First-principles data

HSE06@PBE run on GaSe, ultrathin sheet finished: theoretical band gap = 2.79 eV
HSE06@PBE run on CaSiO3 (R-3c) finished: theoretical band gap = 5.66 eV
B3LYP run on CdTiO3 (R3c), on the lattice of CdZrO3 finished: theoretical band gap = 4.35 eV; vs experiment: unstrained CdTiO3 (phase not stated): band gap 2.8 eV
PBEsol run on Sc2GaN3 (P-3m1) finished: theoretical band gap = 0.72 eV
HSE06 run on SrPbZrTiO6 (Pmm2), -3% uniaxial strain along [001] finished: theoretical band gap = 3.71 eV
GW (G0W0 from PBE) run on ordered Na0.75Li0.25S (No. 187) finished: theoretical band gap = 2.79 eV
PBEsol run on stannite Cu2HgGeS4 (I-42m) (remark: doubtful: the gap is so narrow that the bands may be crossed or inverted) finished: theoretical band gap = 0.03 eV; vs experiment: Cu2HgGeS4 (high-temperature orthorhombic, Pmn21): band gap 1.6 eV
HSE06@PBE run on GeHfO8Si2 (No. 47), at 10 GPa finished: theoretical band gap = 3.79 eV
HSEsol run on ordered Cs2Hf0.5Ti0.5Cl6 (No. 166), at 2 GPa finished: theoretical band gap = 3.62 eV
AM05 run on Li2Pd7Pt7 (No. 8) finished: theoretical band gap = 0.00 eV
PBEsol run on AlC3SiTi5 (No. 160), on the lattice of Hf5AlSiC3 finished: theoretical band gap = 0.00 eV
optB88-vdW run on ordered NaTa0.5Nb0.5O3 (No. 123), -3% biaxial strain in the (001) plane finished: theoretical band gap = 1.82 eV
PBE run on Hf2ZrTiO8 (P-42m), -0.5% biaxial strain in the (001) plane finished: theoretical band gap = 3.46 eV
HSE06+D3(BJ)-ATM run on Y6AlN7 (C2/m) finished: theoretical band gap = 1.34 eV
GW (G0W0 from PBE) run on cubic SrTiO3 (Pm-3m), +0.5% uniaxial strain along [001] finished: theoretical band gap = 3.17 eV; vs experiment: unstrained SrTiO3 (Pm-3m): band gap 3.2 eV (powder, photoelectrochemical photocurrent spectrum)
r²SCAN run on fluorite-type In2Pt, at 4 GPa finished: theoretical band gap = 0.00 eV
PBE+D3 run on ordered In0.6Ga0.4P0.8As0.2 (No. 160), at 2 GPa finished: theoretical band gap = 0.56 eV
PBEsol run on KMgP (P4/nmm), -4.5% biaxial strain in the (110) plane finished: theoretical band gap = 1.90 eV
PBE0@PBE run on InGa7Se7S (P3m1) finished: theoretical band gap = 2.11 eV
vdW-DF run on ordered W0.25Mo0.75S0.75Te1.25 (No. 6), at 4 GPa finished: theoretical band gap = 0.60 eV
PBE+D3(BJ) run on ordered In0.5Ga0.5S (No. 160), on the lattice of InGaSe2 finished: theoretical band gap = 0.49 eV
HSE06@PBE run on Hf3O8Sn (No. 38) finished: theoretical band gap = 4.66 eV
B3LYP run on N3Sc2Y (No. 164) (remark: doubtful: the step to a band edge, which was taken from another method's bands, may not hold here) finished: theoretical band gap = 1.37 eV
LDA run on SnSiS2Se2 (P2/m), on the lattice of SnGeS2Se2 finished: theoretical band gap = 0.15 eV